First-principles data

DFT-PBE predicts that rhombohedral Al₂PAs in R3m has an elastic constant C13 of 37.29 GPa, an elastic constant C33 of 149.2 GPa, an elastic constant C44 of 38.15 GPa, a Poisson's ratio (Hill average) of 0.257, a Vickers hardness (empirical estimate) of 6.533 GPa and a longitudinal speed of sound in a polycrystal of 6.643 km/s.

DFT-PBE gives trigonal WMoCO in P3m1 an elastic constant C13 of 169.4 GPa, an elastic constant C33 of 579.8 GPa, an elastic constant C44 of 38.75 GPa, a Poisson's ratio (Hill average) of 0.360, a longitudinal speed of sound in a polycrystal of 5.779 km/s and a transverse speed of sound in a polycrystal of 2.705 km/s.

DFT-PBE predicts that YSc2InN4 in P4mm has an elastic constant C13 of 110.3 GPa, an elastic constant C33 of 244.1 GPa and an elastic constant C44 of 122.7 GPa.

DFT-PBEsol predicts that tetragonal PtCoFe₆ in P4/mmm has an elastic constant C13 of 187.8 GPa, an elastic constant C33 of 284.7 GPa, an elastic constant C44 of 133.0 GPa, a largest spin moment on one atom of 2.692 μB, a Poisson's ratio (Hill average) of 0.317 and a longitudinal speed of sound in a polycrystal of 5.691 km/s.

DFT-PBEsol gives CuAu-type GaInAs₂ (remark: doubtful) an elastic constant C13 of 50.63 GPa, an elastic constant C33 of 94.07 GPa and an elastic constant C44 of 41.72 GPa.

DFT (LDA) predicts that bct tin in I4/mmm has an elastic constant C13 of 56.41 GPa, an elastic constant C33 of 53.46 GPa, an elastic constant C44 of 23.51 GPa, a Poisson's ratio (Hill average) of 0.430, a longitudinal speed of sound in a polycrystal of 2.933 km/s and a transverse speed of sound in a polycrystal of 1.026 km/s. Experimentally, Sn (I41/amd) has a Poisson's ratio of 0.33 (293 K, annealed), a longitudinal speed of sound of 3.43 km/s and a transverse speed of sound of 1609 m/s.

DFT (r2SCAN) gives hcp aluminum an elastic constant C13 of 59.23 GPa, an elastic constant C33 of 143.5 GPa and an elastic constant C44 of 20.41 GPa.

DFT-PBE predicts that Mg3S2Te in P3m1 has an elastic constant C13 of 28.85 GPa, an elastic constant C33 of 81.18 GPa, an elastic constant C44 of 13.21 GPa, a Poisson's ratio (Hill average) of 0.337, a longitudinal speed of sound in a polycrystal of 4.941 km/s and a transverse speed of sound in a polycrystal of 2.448 km/s.

r²SCAN+rVV10 predicts that Pb2SnI6 in P-3m1 has an elastic constant C13 of 9.12 GPa, an elastic constant C33 of 19.41 GPa, an elastic constant C44 of 6.66 GPa and a Poisson's ratio (Hill average) of 0.285.

DFT (LDA) predicts that rhombohedral SnPbI₄ in R3̄m has an elastic constant C13 of 14.95 GPa, an elastic constant C33 of 29.44 GPa, an elastic constant C44 of 10.49 GPa and a Poisson's ratio (Hill average) of 0.309.

DFT-PBEsol predicts that tetragonal YSi₂TaO₈ in I4̄m2 has an elastic constant C13 of 138.0 GPa, an elastic constant C33 of 485.5 GPa, an elastic constant C44 of 94.33 GPa, a Poisson's ratio (Hill average) of 0.302, a longitudinal speed of sound in a polycrystal of 7.809 km/s and a transverse speed of sound in a polycrystal of 4.160 km/s.

DFT-PBEsol gives tetragonal WTiC₂ in P4/mmm an elastic constant C13 of 117.1 GPa, an elastic constant C33 of 807.4 GPa, an elastic constant C44 of 191.9 GPa, a Poisson's ratio (Hill average) of 0.220, a longitudinal speed of sound in a polycrystal of 7.825 km/s and a transverse speed of sound in a polycrystal of 4.687 km/s.

PBE+D3(BJ) predicts that trigonal In₂SeS in P3̄m1 has an elastic constant C13 of 13.23 GPa, an elastic constant C33 of 37.44 GPa, an elastic constant C44 of 9.38 GPa and a Poisson's ratio (Hill average) of 0.274.

DFT-PBE gives Zr2Si in R-3m an elastic constant C13 of 77.95 GPa, an elastic constant C33 of 141.3 GPa and an elastic constant C44 of 70.08 GPa.

RPBE predicts that tetragonal NbHfC₂ in P4/mmm has an elastic constant C13 of 117.4 GPa, an elastic constant C33 of 558.4 GPa, an elastic constant C44 of 176.2 GPa, a Poisson's ratio (Hill average) of 0.206, a longitudinal speed of sound in a polycrystal of 7.136 km/s and a transverse speed of sound in a polycrystal of 4.344 km/s.

rVV10 predicts that tetragonal PbGeO₂ in P4/nmm has an elastic constant C13 of 17.32 GPa, an elastic constant C33 of 34.85 GPa, an elastic constant C44 of 18.02 GPa and a Poisson's ratio (Hill average) of 0.338.

AM05 gives Be2TeS in P-4m2 an elastic constant C13 of 52.30 GPa, an elastic constant C33 of 124.1 GPa and an elastic constant C44 of 62.83 GPa.

vdW-DF predicts that hexagonal ZnAgLa in P6̄m2 has an elastic constant C13 of 37.62 GPa, an elastic constant C33 of 49.69 GPa, an elastic constant C44 of 22.37 GPa, a Poisson's ratio (Hill average) of 0.316, a longitudinal speed of sound in a polycrystal of 3.348 km/s and a transverse speed of sound in a polycrystal of 1.737 km/s.

DFT-PBEsol gives HfVN2 in P4/mmm an elastic constant C13 of 100.6 GPa, an elastic constant C33 of 594.1 GPa, an elastic constant C44 of 126.6 GPa, a Poisson's ratio (Hill average) of 0.245, a longitudinal speed of sound in a polycrystal of 6.863 km/s and a transverse speed of sound in a polycrystal of 3.987 km/s.

DFT-PBEsol gives tetragonal SrLi₄Se₂I₂ in P4/mmm an elastic constant C13 of 15.87 GPa, an elastic constant C33 of 33.71 GPa and an elastic constant C44 of 7.38 GPa.

DFT-PBEsol gives trigonal Al₂GaInO₆ in P3̄m1 an elastic constant C13 of 124.1 GPa, an elastic constant C33 of 324.0 GPa, an elastic constant C44 of 117.6 GPa, a Poisson's ratio (Hill average) of 0.297, a longitudinal speed of sound in a polycrystal of 7.751 km/s and a transverse speed of sound in a polycrystal of 4.163 km/s.

DFT-PBEsol gives tetragonal CuIr in P4/mmm an elastic constant C13 of 227.4 GPa, an elastic constant C33 of 266.6 GPa, an elastic constant C44 of 117.4 GPa, a Poisson's ratio (Hill average) of 0.357, a longitudinal speed of sound in a polycrystal of 4.742 km/s and a transverse speed of sound in a polycrystal of 2.235 km/s.

DFT-PBEsol gives trigonal Ga₃PAs₂ in P3m1 an elastic constant C13 of 34.95 GPa, an elastic constant C33 of 152.9 GPa, an elastic constant C44 of 41.10 GPa, a Poisson's ratio (Hill average) of 0.241, a Vickers hardness (empirical estimate) of 6.994 GPa and a longitudinal speed of sound in a polycrystal of 5.234 km/s.

DFT-PBEsol predicts that tetragonal NbTiCN in P4/mmm has an elastic constant C13 of 136.9 GPa, an elastic constant C33 of 668.4 GPa, an elastic constant C44 of 167.2 GPa, a Poisson's ratio (Hill average) of 0.233, a longitudinal speed of sound in a polycrystal of 9.212 km/s and a transverse speed of sound in a polycrystal of 5.438 km/s. Experiment gives NbTiCN (alloy, Fm-3m) a Poisson's ratio of 0.22 (sound velocity).

DFT (LDA) predicts that anti-NiAs-type niobium nitride has an elastic constant C13 of 193.4 GPa, an elastic constant C33 of 688.9 GPa, an elastic constant C44 of 224.1 GPa, a Poisson's ratio (Hill average) of 0.245, a longitudinal speed of sound in a polycrystal of 8.703 km/s and a transverse speed of sound in a polycrystal of 5.055 km/s. When NbN (hexagonal epsilon-NbN, P63/mmc) is measured, the Poisson's ratio is 0.272 (ceramic, 300 K, ultrasonic interferometry), the longitudinal speed of sound is 8.77 km/s (ceramic, 300 K, ultrasonic interferometry) and the transverse speed of sound is 4.91 km/s (ceramic, 300 K, ultrasonic interferometry).

DFT-PBE predicts that tetragonal AlTlSSe in P4/mmm has an elastic constant C13 of 44.92 GPa, an elastic constant C33 of 52.07 GPa, an elastic constant C44 of 17.50 GPa, a Poisson's ratio (Hill average) of 0.366, a longitudinal speed of sound in a polycrystal of 3.459 km/s and a transverse speed of sound in a polycrystal of 1.591 km/s.

DFT-PBEsol gives tetragonal AlScY₂O₆ in P4/mmm an elastic constant C13 of 91.12 GPa, an elastic constant C33 of 381.7 GPa, an elastic constant C44 of 91.11 GPa, a Poisson's ratio (Hill average) of 0.255, a longitudinal speed of sound in a polycrystal of 8.165 km/s and a transverse speed of sound in a polycrystal of 4.683 km/s.

DFT (r2SCAN) gives rhombohedral ScGaO₃ in R3̄c an elastic constant C13 of 92.49 GPa, an elastic constant C33 of 187.9 GPa, an elastic constant C44 of 70.57 GPa, a Poisson's ratio (Hill average) of 0.296, a longitudinal speed of sound in a polycrystal of 7.477 km/s and a transverse speed of sound in a polycrystal of 4.027 km/s.

DFT-PBE gives hcp hafnium an elastic constant C13 of 68.77 GPa, an elastic constant C33 of 197.5 GPa, an elastic constant C44 of 53.73 GPa, a Poisson's ratio (Hill average) of 0.281, a longitudinal speed of sound in a polycrystal of 3.723 km/s and a transverse speed of sound in a polycrystal of 2.053 km/s. As measured, Hf (P63/mmc) has a C13 of 66 GPa (experimental value quoted from Landolt-Börnstein), a C33 of 200.8 GPa (hcp, single crystal, 173 K, contains 4.1 mass% Zr), a C44 of 55.7 GPa, a Poisson's ratio of 0.281 (single crystal, Hill average of measured single-crystal constants), a longitudinal speed of sound of 3671 m/s and a transverse speed of sound of 2000 m/s (hcp).

PBEsol+D3 predicts that trigonal Al₃PAsSb in P3m1 has an elastic constant C13 of 37.29 GPa, an elastic constant C33 of 138.2 GPa, an elastic constant C44 of 31.49 GPa, a Poisson's ratio (Hill average) of 0.275, a Vickers hardness (empirical estimate) of 5.514 GPa and a longitudinal speed of sound in a polycrystal of 5.755 km/s.

DFT-PBEsol gives hexagonal SnAlBa in P6̄m2 (constrained to the BaAlGe lattice) an elastic constant C13 of 37.95 GPa, an elastic constant C33 of 84.27 GPa, an elastic constant C44 of 41.15 GPa, a Poisson's ratio (Hill average) of 0.270, a longitudinal speed of sound in a polycrystal of 4.700 km/s and a transverse speed of sound in a polycrystal of 2.639 km/s.

DFT-PBEsol gives tetragonal HgMgS₂ in P4/mmm an elastic constant C13 of 61.30 GPa, an elastic constant C33 of 121.5 GPa and an elastic constant C44 of 30.34 GPa.